{"compound": "tetragonal CrRh4CuGa2", "space_group": "P4/mmm, No. 123", "system": "Pb at the Ga position (site 2 of 2), 1 in 8", "method": "vdW-DF-cx", "near-Fermi-level density of states (DOS, window half-width ≈ 0.4 eV) [states/eV per atom]": 0.642, "spin polarization near E_F [%]": -2.30, "net spin magnetic moment per cell [μB]": 0.490, "largest on-site spin moment [μB]": 2.549}
{"compound": "VPd2Zn", "space_group": "P4/mmm", "system": "(110) surface, 7.7 Å film", "method": "PBEsol", "total magnetic moment per atom [μB per atom]": 0.1}
{"compound": "monoclinic Pb3Mg2Sn3S8", "space_group": "Cm, No. 8", "method": "PBEsol", "average nearest-neighbor distance around Mg (CN = 6) [Å]": 2.682}
{"compound": "tetragonal Ti3IrO", "space_group": "I4/mcm, No. 140", "system": "neutral interstitial H, 30-atom cell, from the pure elements", "method": "PBEsol", "E_f [eV]": -0.2}
{"compound": "rhombohedral TiNiAl5", "space_group": "R3m, No. 160", "system": "Cd at the Al position (site 5 of 5), 1 in 20", "method": "HSE06", "near-Fermi-level density of states (DOS, window half-width ≈ 0.4 eV) [states/eV per atom]": 0.404}
{"compound": "trigonal Hf2NiCu3Ga2(11-20)", "space_group": "P3m1, No. 156", "system": "10.3 Å film", "method": "HSEsol", "vacuum work function [eV]": 4.7}
{"compound": "HoH3O3", "space_group": "P63/m", "lab value": "saturation moment per atom 1.086 μB (single crystal, along c, saturation magnetization in fields up to 14 kG)", "method": "HSE06", "total magnetic moment per atom [μB per atom]": 0.6}
{"compound": "tetragonal Sn5Ge7", "space_group": "P-4m2, No. 115", "system": "P at the Ge position (site 4 of 4), 1 in 14", "method": "r2SCAN", "near-Fermi-level density of states (DOS, window half-width ≈ 0.4 eV) [states/eV per atom]": 0.185}
{"compound": "cubic Mo3As", "space_group": "Pm-3n, No. 223", "method": "LDA", "ΔH_f [eV/atom]": -0.1}
{"compound": "monoclinic YPt3P", "space_group": "Pm, No. 6", "system": "neutral Pt vacancy (9-fold site), 30-atom cell", "method": "PBEsol", "near-Fermi-level density of states (DOS, window half-width ≈ 0.4 eV) [states/eV per atom]": 0.482}
{"compound": "orthorhombic RaBiO2I(100)", "space_group": "Cmcm, No. 63", "system": "12.3 Å film", "method": "HISS", "EA [eV]": 3.4}
{"compound": "tetragonal MgIn2Ga", "space_group": "I-4m2, No. 119", "method": "optB88-vdW", "theoretical energy band gap [eV]": 0.0}
{"compound": "rhombohedral MgCu2Zn4(0001)", "space_group": "R-3m, No. 166", "system": "6.2 Å film", "method": "r2SCAN", "vacuum work function [eV]": 4.3}
{"compound": "tetragonal Sr2Rh4AgSb3", "space_group": "P-4m2, No. 115", "method": "r2SCAN", "near-Fermi-level density of states (DOS, window half-width ≈ 0.4 eV) [states/eV per atom]": 0.609}
{"compound": "trigonal Ga4Al2P5As", "space_group": "P3m1, No. 156", "system": "neutral Ga vacancy (site 2 of 4), 36-atom cell", "method": "PBEsol", "remark": "doubtful", "theoretical largest energy gap near the Fermi level [eV]": 0.715}
{"compound": "GdNbO4", "space_group": "I41/a", "system": "(001) surface, 8.3 Å film", "lab value": "bulk GdNbO4 (monoclinic fergusonite, C2/c): band gap 4.93 eV (powder, UV-vis diffuse reflectance)", "method": "PBEsol", "theoretical energy band gap [eV]": 3.0}
{"compound": "monoclinic Na4La2TcReN8", "space_group": "C2, No. 5", "method": "PBEsol", "average nearest-neighbor distance around Re (CN = 4) [Å]": 1.831, "average nearest-neighbor distance around Tc (CN = 4) [Å]": 1.804}
{"compound": "MgCdHg3O5", "space_group": "Cm", "method": "r2SCAN", "average nearest-neighbor distance around Cd (CN = 6) [Å]": 2.376, "average nearest-neighbor distance around Hg (CN = 6) [Å]": 2.462}
{"compound": "LiInF3", "space_group": "P-1", "method": "EV93", "theoretical lowest direct bandgap [eV]": 3.988}
{"compound": "hexagonal CaY2Ag6", "space_group": "P6/mmm, No. 191", "method": "r2SCAN", "near-Fermi-level density of states (DOS, window half-width ≈ 0.4 eV) [states/eV per atom]": 0.567}
{"compound": "ScCoC2", "space_group": "P4/nmm", "system": "(100) surface, 5.0 Å film", "method": "r2SCAN", "average nearest-neighbor distance ⟨d_NN⟩ [Å]": 1.738, "separation of the film's two opposite outermost atomic planes [Å]": 3.423, "minimum distance between any two atoms [Å]": 1.334}
{"compound": "monoclinic MgBrAt", "space_group": "C2/m, No. 12", "method": "rVV10", "theoretical largest energy gap near the Fermi level [eV]": 2.282, "theoretical highest occupied to lowest unoccupied eigenvalue gap [eV]": 2.282}
{"compound": "triclinic ordered Ta0.5Nb0.5As0.75P1.25", "space_group": "P1, No. 1", "method": "PBEsol", "volume [Å3/atom]": 16}
{"compound": "monoclinic Ba3Pt7B2", "space_group": "C2/m, No. 12", "system": "neutral Pt vacancy (13-fold site), 36-atom cell", "method": "HSE06", "near-Fermi-level density of states (DOS, window half-width ≈ 0.4 eV) [states/eV per atom]": 0.235}
{"compound": "monoclinic NiPS(001)", "space_group": "P2_1/c, No. 14", "system": "10.9 Å film", "method": "PBEsol", "near-Fermi-level density of states (DOS, window half-width ≈ 0.2 eV) [states/eV per atom]": 0.476}
{"compound": "hexagonal ScPt2Zn3", "space_group": "P6/mmm, No. 191", "system": "neutral Sc-on-Zn antisite defect, 36-atom cell", "method": "HSE06", "near-Fermi-level density of states (DOS, window half-width ≈ 0.4 eV) [states/eV per atom]": 0.396}
{"compound": "monoclinic Mg3Ag2Ga9(010)", "space_group": "C2/m, No. 12", "system": "9.6 Å film", "method": "r2SCAN+SOC", "remark": "doubtful: it includes the strain energy of another functional's geometry", "surface formation energy [J/m^2]": 0.9}
{"compound": "trigonal SrAu2AgAl2(10-10)", "space_group": "P-3m1, No. 164", "system": "11.5 Å film", "method": "TM", "remark": "doubtful: it includes the strain energy of another functional's geometry", "surface formation energy [J/m^2]": 1.5}
{"compound": "orthorhombic PtSi2", "space_group": "Pnnm, No. 58", "method": "HSE12+SOC", "theoretical energy band gap [eV]": 0.0}
{"compound": "tetragonal Ca2SnO4 (calcium orthostannate)", "space_group": "I4/mmm, No. 139", "method": "HSE06", "cell length a [Å]": 4.007, "lattice parameter c [Å]": 11.97, "calculated density [g/cm³]": 4.545, "average nearest-neighbor distance ⟨d_NN⟩ [Å]": 2.064, "mean Ca NN distance [Å]": 2.182}
{"compound": "CdO", "space_group": "Fm-3m", "system": "Br substituting for O, 1 in 16", "method": "LDA", "near-Fermi-level density of states (DOS, window half-width ≈ 0.4 eV) [states/eV per atom]": 0.039}
{"compound": "monoclinic Mg2ZrO4(010)", "space_group": "C2/m, No. 12", "system": "5.0 Å film", "method": "rigid-ion Morse (force field)", "surface formation energy [J/m^2]": 1.9}